formula  space group  system  functional  remark  result  experimental value
weberite calcium pyroantimonate  -  -  SOGGA11  -  V/N 13.4 Å3/atom  Ca2Sb2O7 (Fd-3m): volume = 12.27 Å³/atom (diffraction)
ordered TiS0.5Te1.5  Pm, no. 6  sheet, 2-layer stack  r2SCAN+D3(BJ)  -  density of states within about 0.2 eV of the Fermi energy 0.332 states/eV per atom  -
MoPt3Pd3  P63/m, no. 176  -  HSE06 hybrid DFT  doubtful: it includes the strain energy of another functional's geometry  ΔHf -0.23 eV atom⁻¹  -
ordered Hf0.5Zr0.5As0.5P0.5  P63mc, no. 186  Zr-site Ti, 1/8 substitution  r2SCAN+SOC  -  density of states within about 0.4 eV of the Fermi energy 0.277 states/eV per atom  -
O3-sodium titanium disulfide  -  neutral vacancy on the Ti sublattice, 28-atom simulation cell  TASK  -  density of states within about 0.4 eV of the Fermi energy 0.367 states/eV per atom  -
BaPbI  R-3m, no. 166  -  SevenNet-l3i5+D3(BJ) (machine-learned potential)  -  V/N 44.1 Å3/atom  -
BaOsCoO6(11-20) surface  P312, no. 149  10.2 Å thick layer  r2SCAN+rVV10  -  calculated band gap 0.63 eV  -
Ti2Ru3Ga(101) surface  P4/mmm, no. 123  11.5 Å thick layer  optPBE-vdW  doubtful: it includes the strain energy of another functional's geometry  surface energy σ 2.74 J/m2  -